DFT results

When GaN, doped with 10^15 cm⁻³ Mg, grown at 920 °C with anion share 1 is calculated with VASP (PBEsol with hybrid band edges), the acceptor binding energy is 0.529 eV. We ran r2SCAN meta-GGA on the (110) surface plane of LiPd2Y in Fm-3m and found that its work function φ is 3.43 eV. When tetragonal BiClO is calculated with HSE06 hybrid DFT, the calculated minimum direct band gap is 4.12 eV. In experiments on BiClO (P4/nmm), the smallest direct gap is 3.5 eV (298 K, optical absorption). We ran ΔSCF with r²SCAN on h-BN with C substitutions at B sites (0,-1), (1,-1), (1,1) and N sites (0,-2), (0,0), (1,0) under an applied strain of (+2.5%, +2.5%) and found that its energy of the triplet above the ground state is 1.23 eV. When Ba2Rh in P-3m1 is calculated with DFT (PBE), the volume per atom is 43.8 A^3/atom. We ran DD-RSH-CAM with spin-orbit coupling on IK in Cmcm and found that its calculated energy gap is 6.03 eV. In experiments on IK (rocksalt, Fm-3m), the band gap is 6.0 eV. When the (10-10) surface plane of Sn4Th5 in P6_3/mcm is calculated with DFT (PBE), the γ_surf is 1.00 J m⁻². We ran r²SCAN+rVV10 on the (11-20) surface of Ba3ScPo2Se3 in P63/mcm and found that its γ_surf is 0.58 J m⁻². When vacancy-ordered double perovskite Cl6K2Pd is calculated with TASK, the calculated energy gap is 1.51 eV. We ran our DFT code (PBEsol) on Si: the Si(001) surface with 2 Sn and 1 H added, structure 69e62f and found that its E_rel (start = 0) is -0.24 eV. We ran r²SCAN+rVV10 on Ca2Pd3Ge in R-3m and found that its E_form is -0.80 eV atom⁻¹. When Au2BaTh2 in I4/mmm is calculated with r2SCAN meta-GGA, the net magnetic moment μ is 0.00 μB/atom. We ran r2SCAN meta-GGA on CeO6Th2 in P-3m1 and found that its volume per atom is 14.2 A^3/atom. We ran r2SCAN meta-GGA on the (001) surface plane of As2Ni2Tb in Pnma (remark: on (001), nearest to Ni and Tb) and found that its final-state energy for CH4 dissociation onto adjacent sites (r2SCAN) is 0.54 eV. We ran r²SCAN+rVV10 on S3Zr in P2_1/m and found that its E_form is -1.44 eV atom⁻¹. Measurements on it find a formation enthalpy of -619.8 kJ/mol (powder, assessed value from Chemical Thermodynamics of Zirconium). We ran HSE06 defect energies with mass action on WS2 with 5% MoS2, doped with 10^20.25 cm⁻³ Nb, grown at 900 °C with anion share 0.7 (remark: an upper limit) and found that its log10 of the compensating charge concentration in cm⁻³ is 12. When LaMgFeH7 in R-3m is calculated with r2SCAN meta-GGA, the E_form is -0.43 eV atom⁻¹. We ran DFT (PBE) on the (111) surface plane of BeIr2Si in Fm-3m and found that its γ_surf is 1.71 J m⁻². When the (11-20) surface plane of Au3P2 in R-3m is calculated with r2SCAN meta-GGA, the γ_surf is 0.92 J m⁻². We ran r2SCAN meta-GGA on As2CdSr2 in Cmc2_1 and found that its volume per atom is 29.0 A^3/atom. In the lab, As2CdSr2 (Cmc21) shows a volume of 28.52 Å³/atom (150 K, diffraction). We ran DFT (PBEsol) on Al3InP4 (thickness 0.7 µm, doping 3e16 cm⁻³) and found that its formation energy relative to the binaries is 8.6 meV/atom. When delafossite AgO2Sc in R-3m is calculated with r2SCAN meta-GGA, the density is 5.57 g/cm³, the E_compound − E_competing phases is -32 meV/atom and the E_coh is 5.64 eV atom⁻¹. We ran VASP (PBEsol) on 4H-SiC, doped with 10^17.8 cm⁻³ Al, grown at 1500 °C with anion share 1 and 10^−1 bar of hydrogen, annealed at 1200 °C (remark: hydrogen from H2 or its compound with the anion, whichever gives it the lower chemical potential) and found that its common logarithm of the number of holes per cubic centimeter is 17.31, its acceptor binding energy is 0.160 eV and its chemical-potential supersaturation is -1.20 eV. When HfVCrGa4 in I-4m2 is calculated with r2SCAN meta-GGA, the volume per atom is 15.4 A^3/atom.